Experiment gives BeO (P63mc) a highest zone-centre phonon of 1097 cm⁻¹ (bromellite, Raman). r²SCAN gives wurtzite beryllium oxide (remark: without LO-TO splitting) an ω_max(Γ) of 890 cm-1.
GGA-PBEsol gives KTl2TaO4 (Cm, monoclinic) (-1% (001) biaxial strain) (remark: without LO-TO splitting) an ω_max(Γ) of 836 cm-1.
In experiments on N2 (Pa-3), the highest zone-centre phonon is 2328 cm⁻¹ (Raman). PBEsol+D3(BJ) predicts that nitrogen (N) (P63/mmc, hexagonal) (remark: without LO-TO splitting) has an ω_max(Γ) of 2370 cm-1.
HSE predicts that Si3GeO8 (Pmmm, orthorhombic) (remark: without LO-TO splitting) has an ω_max(Γ) of 955 cm-1.